Formula	Space group	Case	lab value	Functional	Remark	Result
cubic Co4HfAl3	Im-3m	-	-	DFT-PBE	-	mean atomic volume 13 Å³/atom
monoclinic ordered Si0.5Ge0.5	C2/m	+1.5% biaxial strain in the (100) plane	-	DFT-PBE	-	maximum first-shell bond length around silicon 2.454 Å; strain along the (100) plane normal -0.608 %
fluorite-type NiSi2	-	-1% uniaxial strain along [111]	unstrained NiSi2 (cubic, Fm-3m): a = 5.416 Å, density 4.803 g/cm³	DFT-PBE	-	lattice constant a 5.436 Å; volumetric mass density 4.751 g/cc; average nearest-neighbor distance 2.343 Å; d_min(Si–first shell) 2.343 Å; maximum first-shell bond length around silicon 2.357 Å; mean transverse normal strain 0.295 %
rhombohedral Sb2SeTe2	R3m	+0.5% uniaxial strain along [1-100]	unstrained Sb2SeTe2 (alloy, R-3m): band gap 0.42 eV (98 K, FTIR)	r²SCAN+D3(BJ)	-	calculated VBM–CBM gap 0.2 eV
hexagonal La2O3	P-3m1	-2% biaxial strain in the (0001) plane	La2O3 (C-form, Ia-3): optical gap 5.6 eV (film, onset of strong absorption, UV absorption edge)	GW (G₀W₀@PBE)	doubtful: the step to a band edge, which was taken from another method's bands, may not hold here	calculated direct band gap 5.334 eV
BiVTe3	-	sheet, on the lattice of BiSbTe3	-	DFT-PBE	doubtful	electron affinity χ 4.4 eV
PtSTe	-	isolated sheet	-	DFT-PBEsol	doubtful	lattice constant a 3.627 Å; thickness d from the bottommost to the topmost atom 2.929 Å
trigonal PbSi5C3Ge3	P3m1	-	-	DFT-PBE	-	mean atomic volume 17 Å³/atom
R8 Ge	R-3	at 2.5 GPa	Ge (diamond, Fd-3m) at ambient pressure: density 5.32 g/cm³ (298 K)	DFT-PBE	-	lattice constant a 9.901 Å; unit-cell parameter c 5.866 Å; volumetric mass density 5.812 g/cc; average nearest-neighbor distance 2.493 Å; Ge-site bond length averaged over the 4 nearest neighbours 2.502 Å
NaLiNb2O6	R3	+1.5% biaxial strain in the (11-20) plane, other dimensions held	-	DFT-PBEsol	doubtful	harmonic mean of the directional hole effective masses 2.945 m_0
rhombohedral AlInO3	R3c	-3% uniaxial strain along [11-20]	-	MACE-MPA-0 (machine-learned potential)	without LO-TO splitting	maximum zone-center phonon frequency (no LO-TO splitting) 667 cm⁻¹
trigonal WMo2	P-3m1	+1.5% uniaxial strain along [0001]	-	DFT-PBEsol	-	lattice constant a 4.419 Å; unit-cell parameter c 2.759 Å; volumetric mass density 13.37 g/cc; average nearest-neighbor distance 2.711 Å; d_min(W–first shell) 2.713 Å; maximum first-shell bond length around tungsten 2.759 Å
orthorhombic HfTiN	Cmmm	+1.2% uniaxial strain along [010]	-	DFT-PBE	-	mean atomic volume 14 Å³/atom
hexagonal AlBNAs	P-6m2	at 4.5 GPa	-	PBE+D3	-	mean atomic volume 14 Å³/atom
tetragonal TiWAl6	P4/mmm	-	-	DFT-PBEsol	-	E_f -0.3 eV/atom
rhombohedral ordered Sr0.5Ca0.5O	R-3m	-2.4% uniaxial strain along [0001]	-	DFT-PBE	-	mean atomic volume 16 Å³/atom